How well do first-principles methods describe C4H5IN4O2 (P-1)?

Volume. Calculations give 11.45 Å³/atom with r²SCAN+rVV10. Measurements give 12.10 Å³/atom (150 K, diffraction).